LDA run on AlPtY2 (space group P4/mmm) finished: DOS within ~0.2 eV of E_F = 0.417 states/eV per atom, ⟨v_F⟩ = 4.749 10⁵ m/s
r2SCAN run on La3Cu4P4O2 (space group I4/mmm), neutral P-on-Cu antisite, 26-atom cell finished: average outward breathing displacement of the defect's nearest neighbours = -0.021 Å, maximum displacement of a host atom from its unrelaxed position = 0.261 Å
r2SCAN run on Ag8Ga4Sr (space group P-1) finished: cell parameter a = 5.295 Å, length of lattice vector b = 7.187 Å, length of lattice vector c = 7.188 Å
HSE12s run on Mo3S8Zr (space group Imm2), substitutional phosphorus on the sulfur site (site 2 of 4), 1 in 16 finished: DOS within ~0.4 eV of E_F = 0.236 states/eV per atom
PBEsol run on CuLaSe3Sr(010) (space group P2_1/m), 4.1 Å film finished: VBM depth below vacuum = 4.77 eV
r2SCAN+D3(BJ) run on AgSe2NbO7 (space group Cmcm), Ga substituting for Se, 1 in 8 finished: calculated largest energy gap near the Fermi level = 1.468 eV, calculated energy separation between the highest filled and lowest empty states = 0.315 eV; vs expt.: undoped AgSe2NbO7 (Cmcm): band gap 3.12 eV (powder, 295 K, diffuse reflectance)
PET-OMAD-S+D3(BJ) (machine-learned potential) run on AlPSe3 (space group R3) finished: compression modulus = 42 GPa
r2SCAN run on BC2LaY(100) (space group I4mm), 9.4 Å film (remark: doubtful: the cell's symmetry or starting geometry may have kept it from a lower structure) finished: z_max − z_min of the slab's atomic positions = 7.769 Å
HSE06 run on F2H3K5(010) (space group C2/m), 3.8 Å film finished: calculated minimum vertical band gap = 3.465 eV
r2SCAN run on Pt4AgPdGe2 (space group Cm) finished: DOS within ~0.4 eV of E_F = 0.337 states/eV per atom, ΔE_mix vs. C2/m Pt2PdGe and C2/m Pt2AgGe = 5.061 meV atom⁻¹
r2SCAN run on BiPd4Pt4(100) (space group I4/mmm), 4.2 Å film finished: surface energy γ = 1.80 J/m²
r2SCAN run on AlGa2Ni4Y(10-10) (space group R-3m), 5.8 Å film (remark: doubtful) finished: DOS within ~0.2 eV of E_F = 0.701 states/eV per atom